Simulation summary

| Compound | Symmetry | System | Functional | Remark | Result | measured |
|---|---|---|---|---|---|---|
| indium aluminum oxide InAlO3 | R32 | -2% biaxial strain in the (10-10) plane | GGA-PBEsol | - | cell volume per atom 10.3 Å³/atom | - |
| hcp Zn | P63/mmc | +2% uniaxial strain along [0001] | GGA-PBEsol | - | average transverse strain -0.172 % | - |
| strontium lead titanium oxide SrPbTi2O6 | Pmm2 | - | SevenNet-0 (machine-learned potential) | - | cell volume per atom 14.0 Å³/atom | - |
| tantalum vanadium nitride TaVN2 | P-6m2 | - | r²SCAN | - | lowest ω_opt(Γ) (< 0 if imaginary) 222.1 cm-1 | - |
| ordered Sr0.5Ca0.5SnO3 | I-42m | - | GGA-PBEsol | doubtful | m_h* (harmonic average over directions) 1.534 m0 | - |
| ordered Si0.5Sn0.5 | Pmma | - | B3LYP | - | calculated direct band gap 0.399 eV | - |
| Ge5HfN8 | I-4 | - | GGA-PBE | doubtful | m_h* (harmonic average over directions) 1.003 m0 | - |
| GaSc5N6 | P-6m2 | - | GGA-PBEsol | - | calculated direct band gap 1.546 eV | - |
| AuCu3-type ScGa3 | - | - | r²SCAN | - | average DOS within approximately ±0.2 eV of the Fermi level 0.422 states/eV per atom; average electron speed at the Fermi level 6.313 10⁵ m/s | - |
| lutetium monotelluride (LuTe) | P-6m2 | - | PET-OMat-S (machine-learned potential) | - | cell volume per atom 27.8 Å³/atom | LuTe (Fm-3m): volume 26.48 Å³/atom (diffraction) |
| lanthanum ruthenium phosphide LaRu4P12 | Im-3 | - | GGA-PBE | - | cell volume per atom 15.7 Å³/atom | - |
| ordered Ge0.5Si0.5O2 | Cmmm | -1.5% biaxial strain in the (001) plane | HSE06@PBE | - | calculated direct band gap 5.281 eV | - |
| titanium tin carbide Ti5SnC6 | C2/m | - | GGA-PBE | - | ρ_calc 5.542 g/cm^3; ⟨d_NN⟩ 2.171 Å; lattice parameter a 16.16 Å; unit-cell parameter b 3.122 Å; c 5.403 Å; conventional unit-cell parameter β 109.0 deg | - |
| ordered In0.75Ga0.25As | R3m | +3.6% uniaxial strain along [0001], other dimensions held | PET-OMAD-S (machine-learned potential) | - | strain energy 10.94 meV per atom; uniaxial stress (tension positive) 3.531 GPa | - |
| Ti-Zn-Ga compound TiZnGa2 | P4/mmm | +0.5% uniaxial strain along [001] | GGA-PBEsol | - | average DOS within approximately ±0.2 eV of the Fermi level 0.305 states/eV per atom; average electron speed at the Fermi level 6.373 10⁵ m/s | - |
| ScGaP2O8 | P-4 | +1% biaxial strain in the (001) plane | r²SCAN | - | cell volume per atom 17.2 Å³/atom | - |
| tungsten ruthenium oxide WRuO4 | P-42_1m | +3% biaxial strain in the (001) plane | GGA-PBE | - | average DOS within approximately ±0.4 eV of the Fermi level 0.356 states/eV per atom | - |
| Gd-In compound Gd2In | P6_3/mmc | - | GGA-PBEsol | doubtful | average DOS within approximately ±0.2 eV of the Fermi level 1.029 states/eV per atom; degree of spin polarisation around E_F 35.41 % | - |
| scandium copper gallium oxide ScCu3Ga2O6 | C2/m | - | HSE03 | - | calculated direct band gap 2.642 eV | - |
| MnP-type PdGe | Pnma | -2.25% uniaxial strain along [001] | PET-OMAD-S (machine-learned potential) | - | cell volume per atom 15.7 Å³/atom | unstrained PdGe (Pnma): volume 15.75 Å³/atom (diffraction) |
| FePd6In | P4/mmm | - | PET-OMat-S (machine-learned potential) | - | cell volume per atom 15.5 Å³/atom | - |
| Sr2ZrSnO6 | I4/m | -0.8% biaxial strain in the (100) plane | HSE06@PBE | - | calculated direct band gap 6.142 eV | - |
| ordered YSc2.5Al0.5N4 | C222 | - | r²SCAN | - | m_e* 0.26 m0 | - |
| ZnHgI4 | P-4m2 | -2.4% uniaxial strain along [100], other dimensions held | PBE+D3(BJ) | - | ⟨d_NN⟩ 2.725 Å; minimum first-shell coordination distance d_min of I 2.629 Å; distance from I to its farthest first-shell neighbor 2.816 Å | - |
| hafnium tungsten oxide HfWO5 | Pmn2_1 | -1.5% uniaxial strain along [001], other dimensions held | r²SCAN | doubtful | m_h* (harmonic average over directions) 1.676 m0 | - |
| Cs2LiGaH4F2 | C2/m | +1% uniaxial strain along [001] | GGA-PBEsol | - | m_e* 0.59 m0 | - |
| vanadium tin selenide VSnSe4 | - | sheet, -2% uniaxial strain in its plane, at right angles to a shortest lattice vector | GGA-PBEsol | - | average DOS within approximately ±0.2 eV of the Fermi level 0.456 states/eV per atom; strain energy 3.268 meV per atom; uniaxial stress as force per unit width (positive for tension) -1.360 N/m | - |
| Li6S2HI | C2 | -3% biaxial strain in the (001) plane | GGA-PBEsol | doubtful | m_h* (harmonic average over directions) 1.138 m0 | - |
| ordered ZnS0.875Se0.125 | P3m1 | at 10 GPa | GGA-PBEsol | - | m_h* (harmonic average over directions) 0.422 m0 | - |
| ordered Ge1.5Si1.5N4 | R3 | - | PET-OMat-S (machine-learned potential) | - | cell volume per atom 10.7 Å³/atom | - |
| GeSSe | - | sheet | HSE | doubtful | electron affinity (EA) 5.75 eV | - |
| ordered Mg0.25Cd0.5Zn0.25S | P3m1 | +0.8% uniaxial strain along [11-20] | GGA-PBEsol | - | average transverse strain -0.279 % | - |